Calculated properties

Compound & Symmetry & Case & Functional & Remark & Result & expt. \\
\hline
PbCd3Se2S2 & C2 & +4.5% shear strain between [001] and [010] & DFT-LDA & - & computed bandgap energy 1.29 eV & - \\
8H-zinc sulphide & - & ε$_{biax}$ = -3.6% in the (10-10) plane, all other strains zero & Stillinger-Weber (force field) & - & lowest zone-center optical phonon frequency (negative if imaginary) 51.74 cm⁻¹ & - \\
YLuTa$_{2}$O$_{8}$ (yttrium lutetium tantalum oxide) & #5 & - & r2SCAN meta-GGA & without LO-TO splitting & highest optical phonon frequency at Γ 822 cm⁻¹ & - \\
KTlI$_{2}$ (potassium thallium iodide) & #160 & +3% [11-20] uniaxial strain & AM05 & - & computed bandgap energy 2.84 eV & - \\
InS (indium monosulfide) & #216 & - & MS-B86bl & doubtful: it includes the strain energy of another functional's geometry & formation energy -0.13 eV/atom & InS (Pnnm): formation enthalpy = -138.1 kJ/mol (298.15 K) \\
YOs2Al2B & P4/mmm & - & BLYP & - & formation energy -0.60 eV/atom & - \\
half-Heusler YPdSb & F-43m & - & r2SCAN meta-GGA & - & lowest zone-center optical phonon frequency (negative if imaginary) 142.0 cm⁻¹; mean phonon thermal conductivity κ$_{ph}$ at a temperature of 300 K 7.057 W m⁻¹ K⁻¹; mean κ$_{lat}$ of the monoisotopic crystal at room temperature 7.227 W m⁻¹ K⁻¹ & thermal conductivity = 2.4 W/(m K) (300 K, lattice part) \\
tilasite (CaMgAsO$_{4}$F) & - & at 8 GPa & r²SCAN+D3(BJ)-ATM & - & computed bandgap energy 5.52 eV & - \\
CdSn$_{4}$SeTe$_{4}$ & #107 & - & PET-OMAD-S (machine-learned potential) & - & V/N 29.2 Å3/atom & - \\
GeSe$_{2}$ (germanium diselenide) & #92 & - & r²SCAN+rVV10 & - & computed bandgap energy 1.26 eV & GeSe2 (amorphous): optical gap = 2.24 eV (298 K, approximate) \\
BiSb$_{3}$Te$_{6}$ & #6 & - & HSE06+D3(BJ) & - & computed bandgap energy 0.55 eV & BiSb3Te6 (alloy, R-3m): band gap = 0.17 eV (FTIR absorption edge) \\
AgAlSe2 & I-42d & on the lattice of AgAlS2 & HSE06 hybrid DFT & - & computed min. direct gap 2.849 eV & unstrained AgAlSe2 (I-42d): band gap = 2.55 eV \\